Simulation summary

We ran MACE-MPA-0 (machine-learned potential) on SnSiSe4 in C2 and found that its atomic volume is 33.2 Å³ per atom. We ran DFT-PBEsol on Ti2N2S in Cmc21 and found that its atomic volume is 17.6 Å³ per atom. When Cd5Se2Te3 in I-4m2 is calculated with DFT-PBEsol, the atomic volume is 31.9 Å³ per atom. When MoPtS4 in P2/m is calculated with DFT (LDA), the atomic volume is 17.3 Å³ per atom. We ran vdW-DF-cx on Be5Zr in P6/mmm and found that its atomic volume is 10.4 Å³ per atom. We ran PBE+D3(BJ) on hafnium ditelluride in P-3m1 and found that its atomic volume is 28.4 Å³ per atom. We ran DFT-PBE on HfTi in R-3m and found that its atomic volume is 20.1 Å³ per atom. When BaSrHfRuO6 in F-43m is calculated with MACE-MPA-0 (machine-learned potential), the atomic volume is 13.7 Å³ per atom. We ran SevenNet-l3i5 (machine-learned potential) on strontium zirconate in P4/mbm and found that its atomic volume is 14.4 Å³ per atom. In experiments on SrZrO3 (Pnma), the volume is 13.79 Å³/atom (diffraction). When LaAsP2 in C2/m (+3% biaxial strain in the (010) plane) is calculated with DFT-r2SCAN, the atomic volume is 22.3 Å³ per atom. When MgCd2HgS4 in Cm is calculated with DFT-PBEsol, the atomic volume is 24.3 Å³ per atom. We ran rigid-ion Morse (force field) on Ba2ZrTiO6 in P4/mmm (-1.6% biaxial strain in the (100) plane) and found that its atomic volume is 13.5 Å³ per atom. When AlB2N3 in C2/m (at 1.5 GPa) is calculated with rev-vdW-DF2, the atomic volume is 9.9 Å³ per atom. We ran DFT-PBE on zinc-blende AlP in F-43m and found that its atomic volume is 20.9 Å³ per atom. When Hg2TeS in Fmmm is calculated with DFT-r2SCAN, the atomic volume is 26.4 Å³ per atom. When PbCd3Se4 in R3m is calculated with DFT (LDA), the atomic volume is 29.6 Å³ per atom. We ran PW91 on KMgAs in P4/nmm and found that its atomic volume is 27.6 Å³ per atom. We ran DFT-PBE on zinc-blende ZnTe (-0.8% uniaxial strain along [001]) and found that its atomic volume is 29.4 Å³ per atom. Experiment gives unstrained ZnTe (F-43m) a volume of 28.08 Å³/atom (diffraction). When SiGe in R-3m is calculated with DFT (LDA), the atomic volume is 20.9 Å³ per atom. We ran optB88-vdW on TiSSe in P2/m and found that its atomic volume is 20.8 Å³ per atom. When SnGePb14 in P-4m2 is calculated with DFT-PBEsol, the atomic volume is 39.5 Å³ per atom. When Ti6CN5 in C2/m (+1.5% biaxial strain in the (001) plane) is calculated with DFT-PBE, the atomic volume is 9.9 Å³ per atom. We ran DFT-r2SCAN on Ge5SiN8 in R-3m and found that its atomic volume is 9.6 Å³ per atom. When body-centered cubic rubidium is calculated with DFT-r2SCAN, the atomic volume is 95.0 Å³ per atom. In the lab, it shows a volume of 88.14 Å³/atom (77 K, diffraction). We ran rVV10 on W3MoSe8 in P-6m2 and found that its atomic volume is 21.4 Å³ per atom. We ran DFT-r2SCAN on Ti4CoAlN2 in P-6m2 (+1.5% uniaxial strain along [0001]) and found that its atomic volume is 12.4 Å³ per atom. When Mg3ZnO4 in P4/mmm is calculated with MACE-MPA-0 (machine-learned potential), the atomic volume is 9.8 Å³ per atom. When Sr2TiRuS6 in I4/m is calculated with MACE-MPA-0 (machine-learned potential), the atomic volume is 20.8 Å³ per atom. When AuScF4 in Cmmm is calculated with r2SCAN+D3(BJ)-ATM, the atomic volume is 16.2 Å³ per atom. We ran PBE+D3(BJ) on TiSnSe4 in P3m1 (+2.25% uniaxial strain along [0001]) and found that its atomic volume is 23.9 Å³ per atom. We ran DFT-r2SCAN on zinc-blende indium antimonide in F-43m and found that its atomic volume is 35.2 Å³ per atom. In experiments on it, the volume is 33.85 Å³/atom (diffraction). We ran DFT-r2SCAN on Nb2Se5 in I4/mmm (at 2 GPa) and found that its atomic volume is 37.9 Å³ per atom.